{"formula": "Sb", "sg": "Pm-3m", "case": "at 0.5 GPa", "xc": "RPBE", "volume [Å³ per atom]": 30.5, "measured": "Sb (Pm-3m) at ambient pressure: volume 31.55 Å³/atom (diffraction)"}
{"formula": "In5GaSb6", "sg": "Pm, no. 6", "xc": "revPBE", "remark": "doubtful: it includes the strain energy of another functional's geometry", "formation energy [eV per atom]": -0.15}
{"formula": "BiAsO4", "sg": "Cmmm, no. 65", "xc": "GGA-PBE", "volume [Å³ per atom]": 13.3, "measured": "BiAsO4 (P21/c): volume 13.35 Å³/atom (diffraction)"}
{"formula": "HfSnS4", "sg": "I212121, no. 24", "xc": "r²SCAN", "hole mass (harmonic mean over directions) [m_e]": 1.127, "energy relative to the I-4m2 order [meV/atom]": -9.792}
{"formula": "Pt3NiGe2Si2", "sg": "Pm, no. 6", "case": "+3% biaxial strain in the (001) plane, other dimensions held", "xc": "GGA-PBEsol", "mean distance to the nearest neighbour [Å]": 2.437, "shortest distance from Pt to its first shell of neighbours [Å]": 2.453, "longest distance from Pt to its first shell of neighbours [Å]": 3.130}
{"formula": "AgCuAl2", "sg": "R3m", "case": "+2% biaxial strain in the (11-20) plane", "xc": "PET-MAD-S 1.6 (machine-learned potential)", "volume [Å³ per atom]": 15.5}
{"formula": "ordered Mg0.2Zn0.8O", "sg": "Cm, no. 8", "case": "-2% biaxial strain in the (100) plane", "xc": "AM05", "mean electron effective mass [electron masses]": 0.19}
{"formula": "LiC", "sg": "Immm, no. 71", "case": "+1% biaxial strain in the (010) plane", "xc": "GGA-PBEsol", "mean electron effective mass [electron masses]": 0.58}
{"formula": "VReSe2S2", "case": "isolated sheet, +1% uniaxial strain in its plane, at right angles to a shortest lattice vector", "xc": "GGA-PBE", "calculated band gap [eV]": 1.01}
{"formula": "SiO2", "sg": "P6222", "xc": "GGA-PBEsol", "volume [Å³ per atom]": 13.8, "measured": "volume 13.23 Å³/atom (diffraction)"}
{"formula": "BaFe2S3", "sg": "Cmcm, no. 63", "case": "+1.5% uniaxial strain along [100], other dimensions held", "xc": "GGA-PBE", "remark": "doubtful", "density of states within about 0.4 eV of the Fermi level [states/eV per atom]": 0.671, "energy relative to the unstrained cell [meV/atom]": 0.961, "uniaxial stress, positive in tension [GPa]": 1.208}
{"formula": "Mo4IrPt3", "sg": "Pmm2, no. 25", "xc": "DFT-LDA", "longest distance from Mo to its first shell of neighbours [Å]": 2.807}
{"formula": "PtGe2", "sg": "Pnnm, no. 58", "case": "+2% biaxial strain in the (001) plane", "xc": "PET-MAD-S 1.6 (machine-learned potential)", "volume [Å³ per atom]": 18.0, "measured": "unstrained PtGe2 (Pnnm): volume 17.39 Å³/atom (diffraction)"}
{"formula": "TiSn3Se8", "sg": "P-3m1, no. 164", "case": "-2% uniaxial strain along [1-100]", "xc": "PBE+D3(BJ)", "lattice constant a [Å]": 3.714, "lattice constant c [Å]": 24.07, "density [g/cm³]": 5.909, "mean distance to the nearest neighbour [Å]": 2.665, "shortest distance from Ti to its first shell of neighbours [Å]": 2.585, "longest distance from Ti to its first shell of neighbours [Å]": 2.606}
{"formula": "ordered SnGe0.5Si1.5N4", "sg": "C2, no. 5", "case": "-1.6% biaxial strain in the (001) plane", "xc": "GGA-PBE", "longest distance from N to its first shell of neighbours [Å]": 2.029, "strain normal to the (001) plane [%]": 1.012}
{"formula": "tetragonal CaTiO3 perovskite", "case": "-2.4% biaxial strain in the (001) plane", "xc": "SevenNet-l3i5 (machine-learned potential)", "volume [Å³ per atom]": 11.1, "measured": "unstrained CaTiO3 (I4/mcm): volume 11.76 Å³/atom (298 K, diffraction)"}
{"formula": "Cd3Zn3SSe5", "sg": "P3m1", "xc": "WC", "volume [Å³ per atom]": 24.5}
{"formula": "CdZnAsI", "sg": "R3m", "case": "-1% biaxial strain in the (0001) plane", "xc": "PET-OMAD-S (machine-learned potential)", "remark": "without LO-TO splitting", "highest zone-center phonon frequency [cm⁻¹]": 260}
{"formula": "γ-GeTe", "xc": "r2SCAN+rVV10", "density [g/cm³]": 6.167, "mean distance to the nearest neighbour [Å]": 2.835, "lattice constant a [Å]": 12.03, "lattice constant b [Å]": 4.181, "lattice constant c [Å]": 4.288, "mean distance from the Te site to its 3 nearest neighbours [Å]": 2.837, "measured": "GeTe (R3m): density 6.14 g/cm³"}
{"formula": "YScN2", "sg": "P4/mmm, no. 123", "xc": "GGA-PBE", "remark": "without LO-TO splitting", "highest zone-center phonon frequency [cm⁻¹]": 512}
{"formula": "AgBiO2", "sg": "C2/m, no. 12", "case": "+2.4% uniaxial strain along [001]", "xc": "GGA-PBEsol", "energy relative to the unstrained cell [meV/atom]": 1.576, "uniaxial stress, positive in tension [GPa]": 1.305}
{"formula": "YCl3", "sg": "R-3, no. 148", "case": "at 1 GPa", "xc": "HSE06@PBE", "calculated band gap [eV]": 5.96}
{"formula": "As", "sg": "P63/mmc", "xc": "DFT-LDA", "volume [Å³ per atom]": 19.6, "measured": "As (R-3m): volume 21.30 Å³/atom (4 K, diffraction)"}
{"formula": "ordered Si0.5Ge0.5", "sg": "P63/mmc, no. 194", "xc": "LDA (VWN)", "calculated band gap [eV]": 0.00, "measured": "Si0.5Ge0.5 (alloy, amorphous): optical gap 1.45 eV (film, hydrogenated a-Si,Ge:H, about 50 at.% Ge, glow discharge, Tauc plot)"}